Simulation summary

compound & space group & system & experiment & method & remark & result \\
\hline
InAlGa₂O₆ & R3, rhombohedral & - & - & DFT (PBE) & - & Voigt–Reuss–Hill shear modulus 85.82 GPa; VRH Young's modulus 223.0 GPa; maximum zone-centre vibrational frequency of the computational cell 644.7 cm-1; mixing enthalpy with respect to R-3 GaAlO₃ and R-3 GaInO₃ 28.96 meV/atom; Poisson's ratio (Hill) 0.299; isotropic aggregate VP 7.061 km s⁻¹ \\
SnAu₄Sc₄Ge₃ & P-43m, cubic & - & - & AM05 & doubtful: the gap is so narrow that the bands may be inverted & harmonic average of the effective mass of holes over crystal directions 0.248 m_0 \\
body-centered tetragonal In & - & - & volume = 26.14 Å³/atom (diffraction) & PET-OMat-S (machine-learned potential) & - & volume 27.5 Å³ per atom \\
Sn₄Cu₃Au & C2/m, monoclinic & - & - & DFT (r2SCAN) & - & DOS near EF (about ±0.4 eV) 0.314 states/eV per atom \\
α-cristobalite-like CO₂ (100) surface & P4₁2₁2, tetragonal & 8.2 Å film & - & HSE06@PBE & - & calculated Eg^dir 7.385 eV \\
PbCa₂F₆ (10-10) surface & P-3m1, trigonal & 13.9 Å film & - & SevenNet-0 (machine-learned potential) & - & γ_surf 0.57 J/m² \\
ZrSnSe4 & P2/m & sheet, 1 layer & - & PBE+D3(BJ) & - & mean NN distance 2.702 Å; geometric thickness (center to center of the outermost atoms) 3.225 Å; unit-cell parameter a 3.742 Å; cell length b 6.700 Å \\
Ga₃AlSc₂As₆ & P31m, trigonal & - & - & DFT (r2SCAN) & - & formation energy from the elements -0.63 eV/atom \\
Cd5ZnS5Se & P2 & Cl substituting for S (site 2 of 3), 1 in 10 & - & DFT (r2SCAN) & doubtful: it includes the strain energy of another functional's geometry & substitutional energy 0.84 eV \\
TiAsCl & P3m1, trigonal & - & - & PET-MAD-S 1.6+D3(BJ) (machine-learned potential) & - & formation energy from the elements -1.13 eV/atom \\
KSb₂ (010) surface & C2/m, monoclinic & 8.4 Å film & - & rSCAN & - & IP 4.05 eV \\
KIn2Ga2 & I4/mmm & - & - & DFT (PBEsol) & - & calculated bandgap 0.00 eV \\
WNbS₄ & Pm, monoclinic & ultrathin sheet, 1 layer & - & PW91 & - & DOS near EF (about ±0.2 eV) 0.489 states/eV per atom \\
2H-GaAgO₂ & - & substitutional nitrogen impurity at the oxygen site (NO), 25% N & - & HSE06+D3(BJ) & - & total spin moment per cell 1 μB; maximum atom-resolved spin moment 0.633 μB \\
Ge₃SSeTe & - & substitutional gallium impurity at the germanium site (GaGe) (next to 3 Se) in a sheet, 1 in 12 & - & DFT-LDA & doubtful: it includes the strain energy of another functional's geometry & substitutional energy -0.40 eV \\
GeBiSbTe4 & - & sheet & - & DFT (PBE) & - & IP 5.04 eV \\
P & Cmce & neutral P vacancy, 24-atom cell & - & PBE+D3(BJ) & - & mean outward NN displacement Δr around the defect -0.264 Å; displacement d_max of the most displaced host atom 0.817 Å \\
NiPdSi₂ (001) surface & P2₁/m, monoclinic & 17.5 Å film & - & DFT (PBEsol) & - & DOS near EF (about ±0.2 eV) 0.379 states/eV per atom \\
Al₉GaIn₂N₁₂ & P31m, trigonal & - & - & DFT (PBEsol) & - & volume 11.3 Å³ per atom \\
ordered In₀.₇₅Ga₀.₂₅P & P1, triclinic & neutral indium vacancy defect (VIn) (site 2 of 3), 32-atom cell, from the pure elements & - & r2SCAN+D4 & doubtful: it includes the strain energy of another functional's geometry & E_form 4.72 eV \\
AlIn₂AsSb₂ (010) surface & Imm2, orthorhombic & 19.8 Å film & - & DFT (PBEsol) & - & IP 4.59 eV \\
Si₅C₃Ge₂ & C2, monoclinic & neutral carbon on the germanium site (CGe), 30-atom cell, from the pure elements & - & DFT (PBEsol) & - & E_form 0.08 eV \\
In4AsPN2 & P-42m & - & - & r2SCAN+rVV10 & - & B0 92 GPa \\
GeS₂ & P4₂/nmc, tetragonal & ultrathin sheet, 4 layers & - & DFT-LDA & - & conduction band minimum below the vacuum level 4.28 eV \\